When Co2FeSi in Fm-3m is calculated with r²SCAN, the single-crystal elastic constant C44 is 159.0 GPa, the maximum site-projected spin moment is 3.131 μB, the Poisson's ratio (Hill) is 0.268, the longitudinal acoustic velocity (polycrystalline average) is 7.159 km/s, the S-wave velocity of the polycrystalline material is 4.028 km/s and the θ$_D$ from elastic constants is 600.3 K. Experiment gives it an ordered moment of 2.6 μB (L2_1 full Heusler, for Fe, 300 K, XMCD at L2). We ran PET-OMat-S (machine-learned potential) on tetragonal Ru$_2$CoPt$_4$Ag in P4/mmm, tetragonal and found that its single-crystal elastic constant C44 is 95.75 GPa, its Poisson's ratio (Hill) is 0.319, its longitudinal acoustic velocity (polycrystalline average) is 4.512 km/s, its S-wave velocity of the polycrystalline material is 2.327 km/s and its θ$_D$ from elastic constants is 315.9 K. When cubic cadmium monoxide (CdO) in Fm$\bar{3}$m, cubic (same cell size and shape as CaO) is calculated with rev-vdW-DF2, the single-crystal elastic constant C44 is 45.66 GPa, the Poisson's ratio (Hill) is 0.331, the longitudinal acoustic velocity (polycrystalline average) is 4.669 km/s, the S-wave velocity of the polycrystalline material is 2.347 km/s and the θ$_D$ from elastic constants is 325.1 K. In the lab, unstrained CdO (NaCl structure, Fm-3m) shows a Debye temperature of 255 K (diffraction, divalent-ion scattering factors, X-ray Debye-Waller factors). We ran SevenNet-l3i5 (machine-learned potential) on tetragonal ordered FeIn$_{0.2}$Al$_{0.8}$ in P4/mmm, tetragonal and found that its single-crystal elastic constant C44 is 105.1 GPa, its Poisson's ratio (Hill) is 0.308, its longitudinal acoustic velocity (polycrystalline average) is 6.652 km/s, its S-wave velocity of the polycrystalline material is 3.503 km/s and its θ$_D$ from elastic constants is 500.2 K. When LuPd4 in I4/m is calculated with PET-OMAD-S (machine-learned potential), the single-crystal elastic constant C44 is 70.18 GPa, the Poisson's ratio (Hill) is 0.345, the longitudinal acoustic velocity (polycrystalline average) is 4.176 km/s, the S-wave velocity of the polycrystalline material is 2.032 km/s and the θ$_D$ from elastic constants is 268.7 K. We ran EAM (force field) on tetragonal CoAg in P4/nmm, tetragonal and found that its single-crystal elastic constant C44 is 69.64 GPa, its Poisson's ratio (Hill) is 0.347, its longitudinal acoustic velocity (polycrystalline average) is 4.495 km/s, its S-wave velocity of the polycrystalline material is 2.173 km/s and its θ$_D$ from elastic constants is 300.1 K. We ran MACE-MPA-0 (machine-learned potential) on tetragonal PdPtSi$_2$ in P4mm, tetragonal and found that its single-crystal elastic constant C44 is 71.78 GPa and its Poisson's ratio (Hill) is 0.331. When rhombohedral dicesium oxide (Cs$_2$O) in R$\bar{3}$m, rhombohedral (same cell size and shape as Rb$_2$O) is calculated with SevenNet-0 (machine-learned potential), the single-crystal elastic constant C44 is 2.34 GPa, the Poisson's ratio (Hill) is 0.348, the longitudinal acoustic velocity (polycrystalline average) is 2.191 km/s, the S-wave velocity of the polycrystalline material is 1.057 km/s and the θ$_D$ from elastic constants is 109.9 K. We ran PET-OMAD-S (machine-learned potential) on tetragonal V$_5$Ta$_3$ in P4/mmm, tetragonal and found that its single-crystal elastic constant C44 is 11.94 GPa, its Poisson's ratio (Hill) is 0.437, its longitudinal acoustic velocity (polycrystalline average) is 4.225 km/s, its S-wave velocity of the polycrystalline material is 1.416 km/s and its θ$_D$ from elastic constants is 195.7 K. When trigonal Nb$_3$Al$_2$Mo$_4$ in P$\bar{3}$m1, trigonal is calculated with MACE-MPA-0 (machine-learned potential), the single-crystal elastic constant C44 is 50.47 GPa, the Poisson's ratio (Hill) is 0.367, the longitudinal acoustic velocity (polycrystalline average) is 5.783 km/s, the S-wave velocity of the polycrystalline material is 2.649 km/s and the θ$_D$ from elastic constants is 350.3 K. We ran EAM (force field) on Ti3Ag2Al in P4/mmm and found that its single-crystal elastic constant C44 is 37.51 GPa, its Poisson's ratio (Hill) is 0.368, its longitudinal acoustic velocity (polycrystalline average) is 4.561 km/s, its S-wave velocity of the polycrystalline material is 2.087 km/s and its θ$_D$ from elastic constants is 269.1 K. We ran SevenNet-0 (machine-learned potential) on tetragonal ZrMn$_3$Pd$_{12}$ in P4/mmm, tetragonal and found that its single-crystal elastic constant C44 is 59.02 GPa, its Poisson's ratio (Hill) is 0.354, its longitudinal acoustic velocity (polycrystalline average) is 4.150 km/s, its S-wave velocity of the polycrystalline material is 1.974 km/s and its θ$_D$ from elastic constants is 264.4 K. We ran PET-OMat-S (machine-learned potential) on rhombohedral Pb$_3$Zn$_2$Te$_5$ in R$\bar{3}$m, rhombohedral and found that its single-crystal elastic constant C44 is 15.49 GPa, its Poisson's ratio (Hill) is 0.418, its longitudinal acoustic velocity (polycrystalline average) is 2.577 km/s, its S-wave velocity of the polycrystalline material is 0.969 km/s and its θ$_D$ from elastic constants is 104.6 K. We ran MACE-MPA-0 (machine-learned potential) on tetragonal LiSc$_2$Ni in P4/mmm, tetragonal and found that its single-crystal elastic constant C44 is 27.22 GPa, its Poisson's ratio (Hill) is 0.289, its longitudinal acoustic velocity (polycrystalline average) is 3.982 km/s, its S-wave velocity of the polycrystalline material is 2.170 km/s and its θ$_D$ from elastic constants is 270.1 K. We ran PBEsol on Cs2RuF6 in #164 and found that its single-crystal elastic constant C44 is 8.39 GPa, its maximum site-projected spin moment is 1.258 μB, its Poisson's ratio (Hill) is 0.314, its longitudinal acoustic velocity (polycrystalline average) is 2.669 km/s, its S-wave velocity of the polycrystalline material is 1.391 km/s and its θ$_D$ from elastic constants is 175.4 K. We ran PET-OMAD-S (machine-learned potential) on Hg3Zn3Se4Te2 in P3m1 and found that its single-crystal elastic constant C44 is 15.60 GPa, its Poisson's ratio (Hill) is 0.341, its longitudinal acoustic velocity (polycrystalline average) is 3.295 km/s, its S-wave velocity of the polycrystalline material is 1.617 km/s and its θ$_D$ from elastic constants is 179.5 K. When hexagonal KLuO$_2$ in P6$_3$/mmc, hexagonal (at 10 gigapascals) is calculated with PET-OMat-S (machine-learned potential), the single-crystal elastic constant C44 is 52.85 GPa, the Poisson's ratio (Hill) is 0.270, the longitudinal acoustic velocity (polycrystalline average) is 5.481 km/s, the S-wave velocity of the polycrystalline material is 3.076 km/s and the θ$_D$ from elastic constants is 422.4 K. When rhombohedral Ta$_7$Cu$_6$ in R$\bar{3}$m, rhombohedral is calculated with ADP (force field), the single-crystal elastic constant C44 is 18.64 GPa, the Poisson's ratio (Hill) is 0.406, the longitudinal acoustic velocity (polycrystalline average) is 4.260 km/s, the S-wave velocity of the polycrystalline material is 1.692 km/s and the θ$_D$ from elastic constants is 228.2 K. When tetragonal GdSb$_2$O$_4$Cl in P4/mmm, tetragonal is calculated with MACE-MPA-0 (machine-learned potential), the single-crystal elastic constant C44 is 15.20 GPa, the Poisson's ratio (Hill) is 0.309, the longitudinal acoustic velocity (polycrystalline average) is 4.429 km/s, the S-wave velocity of the polycrystalline material is 2.328 km/s and the θ$_D$ from elastic constants is 307.1 K. When HfMgTi2Bi2 in I4mm is calculated with PBEsol, the single-crystal elastic constant C44 is 13.27 GPa, the Poisson's ratio (Hill) is 0.349, the longitudinal acoustic velocity (polycrystalline average) is 3.542 km/s, the S-wave velocity of the polycrystalline material is 1.705 km/s and the θ$_D$ from elastic constants is 203.9 K. When tetragonal Fe$_3$CoNi$_4$ in P4/mmm, tetragonal is calculated with EAM (force field), the single-crystal elastic constant C44 is 106.7 GPa, the Poisson's ratio (Hill) is 0.324, the longitudinal acoustic velocity (polycrystalline average) is 5.174 km/s, the S-wave velocity of the polycrystalline material is 2.638 km/s and the θ$_D$ from elastic constants is 392.9 K. We ran PBEsol on tetragonal Mn$_2$FeNi$_3$ in P4/mmm, tetragonal and found that its single-crystal elastic constant C44 is 165.6 GPa, its Poisson's ratio (Hill) is 0.267, its longitudinal acoustic velocity (polycrystalline average) is 6.481 km/s, its S-wave velocity of the polycrystalline material is 3.652 km/s and its θ$_D$ from elastic constants is 551.3 K. We ran PET-MAD-S 1.6+D3(BJ) (machine-learned potential) on rhombohedral In$_2$Al$_5$Sb$_6$As in R3m, rhombohedral and found that its single-crystal elastic constant C44 is 22.15 GPa, its Poisson's ratio (Hill) is 0.291, its calculated Vickers hardness (empirical relation) is 3.794 GPa, its longitudinal acoustic velocity (polycrystalline average) is 4.258 km/s, its S-wave velocity of the polycrystalline material is 2.313 km/s and its θ$_D$ from elastic constants is 248.5 K. We ran PET-OMat-S (machine-learned potential) on Zr5MnRh4 in P4/mmm and found that its single-crystal elastic constant C44 is 39.23 GPa, its Poisson's ratio (Hill) is 0.398, its longitudinal acoustic velocity (polycrystalline average) is 4.860 km/s, its S-wave velocity of the polycrystalline material is 2.002 km/s and its θ$_D$ from elastic constants is 260.0 K.